Compound  Symmetry  Functional  Remark  Result  experiment
orthorhombic KNaNi2F6  Pmn2_1, #31  r²SCAN  -  largest atomic moment 1.68 μB; magnetisation 0.00 T; lead of parallel spins over the best other order -88 meV per magnetic atom  -
monoclinic Li5Cr2RuO8  C2, #5  r²SCAN  -  largest atomic moment 2.17 μB; magnetisation 0.00 T; lead of parallel spins over the best other order -51 meV per magnetic atom  -
tetragonal Ag2ReI2Cl4  I4/mmm, #139  r2SCAN+rVV10  -  largest atomic moment 1.59 μB; magnetisation 0.00 T; size of the spin polarisation at Fermi level 0.0 %; lead of parallel spins over the best other order -60 meV per magnetic atom  -
ε-iron oxyhydroxide  Pmn2_1, #31  HSE06  -  largest atomic moment 3.95 μB; magnetisation 0.00 T; lead of parallel spins over the best other order -185 meV per magnetic atom  FeO(OH) (α (goethite), Pnma): ordered moment = 4 μB (for Fe); FeO(OH) (α, goethite, Pnma): saturation magnetisation = 0.0025 T (298 K, approximate, weak ferromagnetism of antiferromagnet)
Sr5Co2Fe2O11  I4/mmm  r2SCAN+U  -  largest atomic moment 3.73 μB; magnetisation 0.00 T; lead of parallel spins over the best other order -158 meV per magnetic atom  -
AgCuZr2F11  Cmmm  r²SCAN  -  largest atomic moment 0.70 μB; magnetisation 0.00 T; lead of parallel spins over the best other order -2 meV per magnetic atom  -
rhombohedral scandium chromite  R3c, #161  r2SCAN+rVV10  -  largest atomic moment 2.33 μB; magnetisation 0.00 T; lead of parallel spins over the best other order -13 meV per magnetic atom  ScCrO3 (Pnma): ordered moment = 2.7 μB (for Cr, 1.5 K, neutron powder diffraction)
MnO(SO4)·H2O  C2/m  r²SCAN  -  largest atomic moment 2.03 μB; magnetisation 0.00 T; lead of parallel spins over the best other order -297 meV per magnetic atom  -
tetragonal Be4UN4  I4/m, #87  r²SCAN  -  largest atomic moment 1.60 μB; magnetisation 0.00 T; lead of parallel spins over the best other order -12 meV per magnetic atom  -
SrMoSiO5  C2/c  r2SCAN+U  -  largest atomic moment 1.07 μB; magnetisation 0.00 T; lead of parallel spins over the best other order -3 meV per magnetic atom  -
ScZrCuZn  F-43m  PBE  -  largest atomic moment 0.28 μB; magnetisation 0.15 T; size of the spin polarisation at Fermi level 17 %; lead of parallel spins over the best other order 15 meV per magnetic atom  -
cubic TlU2O6  Fm-3m, #225  r²SCAN  the magnetic order is undecided  largest atomic moment 0.90 μB; magnetisation 0.08 T; lead of parallel spins over the best other order 0.0 meV per magnetic atom  -
tetragonal Ba2Zr3Ti2O9  P4/mmm, #123  r²SCAN  -  largest atomic moment 0.52 μB; magnetisation 0.00 T; size of the spin polarisation at Fermi level 0.0 %  -
tetragonal Fe7CdN2  P4/mmm, #123  r²SCAN  the magnetic order is undecided  largest atomic moment 3.00 μB; magnetisation 1.85 T; size of the spin polarisation at Fermi level 76 %; lead of parallel spins over the best other order 1 meV per magnetic atom  -
rhombohedral RbLiCr2O4  R-3m, #166  r2SCAN+U  -  largest atomic moment 2.46 μB; magnetisation 0.00 T; lead of parallel spins over the best other order -6 meV per magnetic atom  -
tetragonal Mn6Ru2Cu  I4/mmm, #139  r²SCAN  -  largest atomic moment 3.72 μB; magnetisation 0.00 T; size of the spin polarisation at Fermi level 0.0 %; lead of parallel spins over the best other order -325 meV per magnetic atom  -